At the PET-OMat-S (machine-learned potential) level, Hf3WO8 [Amm2, no. 38] shows a shear modulus (Hill average) of 101.5 GPa, a Young's modulus (Hill average) of 256.2 GPa, a Poisson's ratio (Hill average) of 0.263, a longitudinal speed of sound in a polycrystal of 5.441 km/s, a transverse speed of sound in a polycrystal of 3.087 km/s and an elastic Debye temperature of 459.3 K.

According to PET-OMAD-S (machine-learned potential), Ga5AlN6 [Cm, no. 8] has a shear modulus (Hill average) of 103.4 GPa, a Young's modulus (Hill average) of 261.4 GPa, a Poisson's ratio (Hill average) of 0.265, a Vickers hardness (empirical estimate) of 15.61 GPa, a longitudinal speed of sound in a polycrystal of 7.549 km/s and a transverse speed of sound in a polycrystal of 4.271 km/s.

At the r²SCAN+rVV10 level, alpha-GeTe [R3m] shows a shear modulus (Hill average) of 28.65 GPa, a Young's modulus (Hill average) of 68.34 GPa, an elastic constant C11 of 100.8 GPa, an elastic constant C12 of 19.09 GPa and an elastic constant C13 of 20.50 GPa. In experiments on GeTe (R3m), the shear modulus is 20 GPa (resonant ultrasound spectroscopy at room temperature) and the Young's modulus is 58.5 GPa (rhombohedral, ceramic, 300 K, derived from ultrasonic sound velocities).

According to MACE-MPA-0 (machine-learned potential), MnFePtNi5 [Immm, no. 71] has a shear modulus (Hill average) of 97.99 GPa, a Young's modulus (Hill average) of 253.1 GPa, a highest zone-centre vibration of the computed cell of 268.4 cm⁻¹, an energy relative to the Amm2 order of 0.809 meV/atom, a Poisson's ratio (Hill average) of 0.292 and a longitudinal speed of sound in a polycrystal of 5.665 km/s.